[HISS+SOC] Zr2HfN2 [Immm, No. 71]: electronic density of states near the Fermi level (within about 0.2 eV) = 0.305 states/eV per atom
[HISS] VHf3P4 [P3m1, No. 156]: net magnetization = 0.3 μB per atom
[WC] Sr2SiO4 [I4/mmm, No. 139]: E_f = -2.9 eV/atom [experiment: Sr2SiO4 (phase not stated): formation enthalpy = -2304.5 kJ/mol (298 K)]
[r2SCAN+rVV10+SOC] VPd2 [Immm]: theoretical bandgap energy = 0.0 eV
[DFT-r2SCAN] AlMn2Si [I4mm, No. 107]: E_f = 0.0 eV/atom
[DFT (LDA)] MgTe [F-43m], +1.2% uniaxial strain along [110]: V/N = 32 Å³ per atom [experiment: unstrained MgTe (P63mc): volume = 33.00 Å³/atom (diffraction)]
[WC] Ga2CuPd2Y [P-3m1, No. 164]: electronic density of states near the Fermi level (within about 0.2 eV) = 0.463 states/eV per atom
[SOGGA] CdPd2Pt [Cmmm, No. 65]: electronic density of states near the Fermi level (within about 0.4 eV) = 0.834 states/eV per atom